Computed values

With GGA-PBEsol, we obtain for NbW$_3$ (Immm) (4 GPa) a volume per atom of 15.8 Å³/atom.
Calculations on ZrAlZn (I4mm) with HSE yield a volume per atom of 17.5 Å³/atom.
With r²SCAN, we obtain for Zn3S2Te (I-4m2) a volume per atom of 22.3 Å³/atom.
With B3PW91, we obtain for Na4BaSb2 (R-3m) a volume per atom of 32.0 Å³/atom.
With mBEEF, we obtain for ordered Ga$_{0.75}$Al$_{0.25}$P$_{0.25}$Sb$_{0.75}$ (R3m) a volume per atom of 26.8 Å³/atom.
Calculations on ordered GeS$_{0.2}$Se$_{0.4}$Te$_{0.4}$ (R3m) with optB86b-vdW yield a volume per atom of 24.2 Å³/atom.
Calculations on La$_3$P$_2$Se (C2/m) with DFT-LDA yield a volume per atom of 26.6 Å³/atom.
Calculations on HfGe (Pnma) with OFR2 yield a volume per atom of 17.8 Å³/atom.
Calculations on TiN (P6$_3$/mmc) (initial space group P63/mmc) with r²SCAN yield a volume per atom of 11.1 Å³/atom. In experiments on TiN (Fm-3m), the volume is 9.51 Å³/atom (diffraction).
Calculations on ordered Mg$_{0.25}$Zn$_{0.75}$ZrRh (I4mm) with HSE12s yield a volume per atom of 16.7 Å³/atom.
Calculations on BaPdSn (P6$_3$/mmc) with DFT-LDA yield a volume per atom of 28.5 Å³/atom.
With GGA-PBEsol, we obtain for In$_7$PAs$_6$ (R3m) (2 GPa) a volume per atom of 26.9 Å³/atom.